formula & space group & theory & remark & V/N [Å³ per atom] & measured \\
\hline
Sb2Te2SeS & P-1 & SOGGA & - & 28 & - \\
Nb4WSi3 & I4/mcm & DFT (PBEsol) & - & 15 & - \\
TlAgAlF5 & Imm2 & rev-vdW-DF2 & doubtful & 18 & - \\
rubidium aluminate & I-42d & DFT (PBEsol) & - & 15 & RbAlO2 (Fd-3m): volume 15.47 Å³/atom (diffraction) \\
Hf2PtSe4TeS & Cm & r²SCAN+rVV10 & - & 24 & - \\
CaNi2P4 & Fddd & SevenNet-l3i5 (machine-learned potential) & - & 16 & - \\
Ru4Si3Ge & R3 & DFT (r2SCAN) & - & 13 & - \\
TiMoS2SeTe & Pm & r²SCAN+D3(BJ) & - & 21 & - \\